Calculated properties

La4InSnSi4 (P4/m, No. 83), using the La4InSnGe4 cell parameters by DFT-PBE -> calculated electronic band gap 0.00 eV
hcp titanium by PET-OMAD-S (machine-learned potential) -> c44 41.94 GPa, Voigt-Reuss-Hill Poisson ratio ν_VRH 0.309, aggregate compressional wave velocity VP 6.020 km s⁻¹, transverse elastic wave velocity in the polycrystal 3.167 km s⁻¹, Debye temperature (elastic) 412.5 K [observed: C44 46.7 GPa (single crystal, 300 K), Poisson's ratio 0.34 (>99% purity), longitudinal speed of sound 6021 m/s (hcp, polycrystal), transverse speed of sound 3.125 km/s (polycrystal, 295 K), Debye temperature 420 K (compiled low-temperature limit)]